First-principles data

1. Hg3Zn3S5Se in P3m1: WC average volume per atom 23.3 Å^3/atom
2. germanium(IV) nitride (Ge3N4) in I-43d: DFT-PBEsol average volume per atom 11.3 Å^3/atom
3. bcc tantalum metal: r2SCAN+rVV10 average volume per atom 18.0 Å^3/atom [experimental value: volume = 18.06 Å³/atom (diffraction)]
4. fluorite-type lutetium dihydride in Fm-3m: DFT-PBEsol average volume per atom 10.2 Å^3/atom [experimental value: volume = 10.62 Å³/atom (diffraction)]
5. Ge2Ga2Te5 in R3m: DFT (LDA) average volume per atom 26.0 Å^3/atom
6. Nb2VNi9 in P6_3mc: DFT-PBE average volume per atom 12.2 Å^3/atom
7. copper monoselenide (CuSe) in P4/nmm: vdW-DF-cx average volume per atom 18.7 Å^3/atom [experimental value: CuSe (P63/mmc): volume = 19.31 Å³/atom (diffraction)]
8. YZnPO in R-3m: MACE-MPA-0 (machine-learned potential) average volume per atom 16.9 Å^3/atom
9. CdLaScO4 in I4mm: CHGNet 0.3.0 (machine-learned potential) average volume per atom 14.6 Å^3/atom
10. titanium monosilicide (TiSi) in Cmmm: PET-OMAD-S (machine-learned potential) average volume per atom 14.1 Å^3/atom
11. CaTaNb2O6 in Amm2: SevenNet-l3i5 (machine-learned potential) average volume per atom 12.9 Å^3/atom
12. K3NaMnCl6 in R-3c, spins ferromagnetic: DFT (LDA) average volume per atom 23.5 Å^3/atom [experimental value: K3NaMnCl6 (R-3c): volume = 26.80 Å³/atom (diffraction)]
13. Pb3ZrTi2O9 in Cmm2, +1.2% strain applied along the [010] axis: DFT-PBE average volume per atom 14.2 Å^3/atom
14. WMo3O12 in Pm: LDA+U average volume per atom 11.9 Å^3/atom
15. ScAu2FeO4 in C2/m, -0.5% biaxial strain parallel to (001): DFT-PBE average volume per atom 13.4 Å^3/atom
16. CrGeTe2 in Pnnm, -0.8% biaxial strain parallel to (001): DFT-PBE average volume per atom 25.3 Å^3/atom
17. potassium tetrafluoropalladate(II) (K2PdF4) in I4/mmm: MACE-MPA-0 (machine-learned potential) average volume per atom 17.9 Å^3/atom
18. AgCu5Al6 in Pmmm: DFT-PBE average volume per atom 14.2 Å^3/atom
19. RuGe2 in Cmce, -1% biaxial strain parallel to (001): PET-MAD-S 1.6 (machine-learned potential) average volume per atom 15.8 Å^3/atom
20. NaCsTe in P4/nmm: DFT (LDA) average volume per atom 38.4 Å^3/atom
21. Ga3AlO6 in R3, -1.5% biaxial strain in the (0001) plane: MACE-MPA-0 (machine-learned potential) average volume per atom 9.4 Å^3/atom
22. Ca2ReCrO6 in Fm-3m: PBE+U average volume per atom 11.9 Å^3/atom
23. Ge2SiN4 in I-42d, -2.4% biaxial strain parallel to (001): DFT-PBEsol average volume per atom 10.6 Å^3/atom
24. CaMgHf2P4 in P4/mmm: PET-OMat-S (machine-learned potential) average volume per atom 19.4 Å^3/atom
25. Pb5Cl2Br8 in P4/n: DFT (r2SCAN) average volume per atom 30.6 Å^3/atom
26. anatase hafnia in I4_1/amd: PBEsol+U average volume per atom 13.9 Å^3/atom [experimental value: HfO2 (P21/c): volume = 11.53 Å³/atom (diffraction)]
27. NbSi2C2Sn in Imm2, pressurized to 3 GPa: DFT (r2SCAN) average volume per atom 14.5 Å^3/atom
28. zinc-blende mercury(II) oxide: WC average volume per atom 17.7 Å^3/atom [experimental value: HgO (Imm2): volume = 16.13 Å³/atom (diffraction)]
29. Co2RuSi in Fm-3m: LAK (remark: doubtful) average volume per atom 12.5 Å^3/atom
30. Sc2AlN3 in P-3m1, +2% strain applied along the [1-100] axis: DFT-PBEsol average volume per atom 10.4 Å^3/atom
31. 3C-silicon carbide in F-43m, -1% biaxial strain parallel to (111): DFT (r2SCAN) average volume per atom 10.2 Å^3/atom [experimental value: unstrained SiC (F-43m): volume = 10.35 Å³/atom (diffraction)]
32. ScGe2SbSe5 in P3m1: r2SCAN+rVV10 average volume per atom 23.9 Å^3/atom